{"formula": "orthorhombic Ba-In-Al compound BaIn2Al", "sg": "Cmcm", "xc": "DFT (r2SCAN)", "colour CIELAB (L*)": 82, "colour CIELAB (a*)": 0.00, "colour CIELAB (b*)": -2, "colour CIELAB (C*)": 2}
{"formula": "AuSe", "sg": "I4/m", "xc": "r²SCAN+rVV10", "formation energy [eV/atom]": -0.01, "measured": "AuSe (C2/m): formation enthalpy -8.361 kJ/mol (powder, 298.15 K, EMF of solid-state galvanic cells)"}
{"formula": "Sc3HfZr4", "sg": "Pmm2", "xc": "DFT (r2SCAN)", "electrons per atom (filled shells, Sc 3d)": 1.9, "band centre from the Fermi level (filled shells, Sc 3d) [eV]": -1.01, "electrons per atom (filled shells, Hf 5d)": 3.2, "band centre from the Fermi level (filled shells, Hf 5d) [eV]": -1.34, "electrons per atom (filled shells, Zr 4d)": 3.1, "band centre from the Fermi level (filled shells, Zr 4d) [eV]": -1.21}
{"formula": "tetragonal CdSiN2", "sg": "I-42d", "xc": "DFT (r2SCAN)", "elastic constant (C11) [GPa]": 310, "elastic constant (C12) [GPa]": 126, "elastic constant (C13) [GPa]": 159, "elastic constant (C33) [GPa]": 232, "elastic constant (C44) [GPa]": 140, "elastic constant (C66) [GPa]": 110}
{"formula": "orthorhombic Am2(CO3)2(C2O4)·2H2O", "sg": "Amm2", "xc": "r²SCAN shifted to the HSE06 gap", "refractive index at 589 nm (along a)": 1.60, "refractive index at 589 nm (along b)": 1.57, "refractive index at 589 nm (along c)": 1.57}
{"formula": "tetragonal LaUO2Cl2", "sg": "P4mm", "xc": "r²SCAN+U", "hole mass (in the ab plane) [m_e]": 8.9}
{"formula": "tetragonal Y-Sc-Cu compound Y5ScCu4", "sg": "P4/mmm", "xc": "DFT (r2SCAN)", "net magnetic moment [μB/atom]": 0.00}
{"formula": "tetragonal Ni-Pt-Al compound Ni15PtAl4", "sg": "P4/mmm", "xc": "DFT (r2SCAN)", "electrons per atom (filled shells, Ni 3d)": 8.8, "band centre from the Fermi level (filled shells, Ni 3d) [eV]": -2.11, "electrons per atom (filled shells, Pt 5d)": 9.0, "band centre from the Fermi level (filled shells, Pt 5d) [eV]": -4.13, "electrons per atom (filled shells, Al 3p)": 2.4, "band centre from the Fermi level (filled shells, Al 3p) [eV]": -4.37}
{"formula": "orthorhombic TeO2", "sg": "Fdd2", "xc": "DFT (r2SCAN)", "bulk modulus [GPa]": 38, "measured": "TeO2 (paratellurite, P41212): bulk modulus 43.7 GPa (298 K, adiabatic)"}
{"formula": "rhombohedral barium gallium antimonide (BaGa2Sb2)", "sg": "R-3m", "xc": "r²SCAN+rVV10", "band centre from the Fermi level (filled shells, Sb 5s) [eV]": -9.75, "electrons per atom (filled shells, Sb 5p)": 3.9, "band centre from the Fermi level (filled shells, Sb 5p) [eV]": -2.91}
{"formula": "monoclinic titanium tungsten gallium carbide (Ti4W2Ga3C3)", "sg": "C2/c", "xc": "DFT (r2SCAN)", "electrons per atom (filled shells, Ti 3d)": 2.9, "band centre from the Fermi level (filled shells, Ti 3d) [eV]": -2.75, "electrons per atom (filled shells, W 5d)": 4.9, "band centre from the Fermi level (filled shells, W 5d) [eV]": -3.70, "electrons per atom (filled shells, Ga 4s)": 1.2, "band centre from the Fermi level (filled shells, Ga 4s) [eV]": -6.55}
{"formula": "trigonal Cs3Sb2Br9", "sg": "P-3m1", "xc": "r²SCAN+rVV10", "calculated least direct gap [eV]": 2.01, "calculated band gap with spin-orbit coupling [eV]": 1.89, "measured": "band gap 2.36 eV (trigonal), optical gap 2.31 eV (layered vacancy-ordered perovskite, powder, UV-vis reflectance)"}